With DFT (r2SCAN), we obtain for Ba2TiSnO6 (space group Amm2) (-1% uniaxial deformation along [001]) an average electron effective mass of 0.43 m₀.

Calculations on wurtzite AlAs (space group P63mc) (on the lattice of GaAs) with MACE-MPA-0 (machine-learned potential) yield an elastic stiffness c44 of 29.26 GPa.

With DFT (PBEsol), we obtain for LiInO2 (space group R-3m) (+1.5% uniaxial deformation along [0001], cell otherwise fixed) a mean nearest-neighbour distance of 2.213 Å, a shortest Li–neighbor distance in the first coordination shell of 2.258 Å and a maximum first-shell bond length around lithium of 2.258 Å.

With DFT (r2SCAN), we obtain for CoNi3Si8 (space group Pmmm) (+0.75% (001) biaxial strain) a volume per atom of 12.9 Å3/atom.

With PET-MAD-S 1.6 (machine-learned potential), we obtain for Y2ScInN4 (space group Pmmm) a formation energy of -1.50 eV per atom.

With DFT (PBEsol), we obtain for ZrNbCrN3 (space group Imm2) (-1.5% (001) biaxial strain) a DOS near EF (about ±0.2 eV) of 0.454 states/eV per atom, a spin polarization near EF of 5.58 %, a largest on-site spin moment of 2.231 μB, an energy relative to the unstrained structure of 8.084 meV per atom and a ⟨σ∥⟩ (tension positive) of -8.152 GPa.

Calculations on RuNiBi2 (space group P-3m1) with vdW-DF-C09 yield an elastic stiffness c13 of 92.39 GPa, an elastic stiffness c33 of 182.6 GPa, an elastic stiffness c44 of 66.22 GPa, a Voigt-Reuss-Hill Poisson ratio ν_VRH of 0.333, a vL (polycrystal) of 3.796 km/s and a speed of sound (shear waves, polycrystal) of 1.898 km/s.

With DFT (PBE), we obtain for purple plague (AuAl2) (space group Fm-3m) (+0.8% uniaxial strain along [001]) a DOS near EF (about ±0.2 eV) of 0.307 states/eV per atom, a Fermi velocity averaged over the Fermi surface of 10.84 10⁵ m/s, an energy relative to the unstrained structure of 0.202 meV per atom and a longitudinal stress in uniaxial tension (+) or compression (−) of 0.466 GPa.

Calculations on MnCd2S3 (space group I-4m2) with optB86b-vdW yield a net spin moment of 0.00 μB/atom.

With DFT (PBEsol), we obtain for BaSrHf2O6 (space group P4/mmm) (under 10 GPa) a volume per atom of 13.4 Å3/atom.

With PET-OMAD-S+D3(BJ) (machine-learned potential), we obtain for Bi2Te3 (space group R-3m) (+1.6% (0001) biaxial strain) a volume per atom of 31.9 Å3/atom. Experiment gives unstrained Bi2Te3 (R-3m) a volume of 33.87 Å³/atom (diffraction).

With DFT (PBE), we obtain for HfTaNb2C4 (space group P-6m2) (-1.5% uniaxial strain along [0001]) an average strain perpendicular to the loading direction of 0.280 %.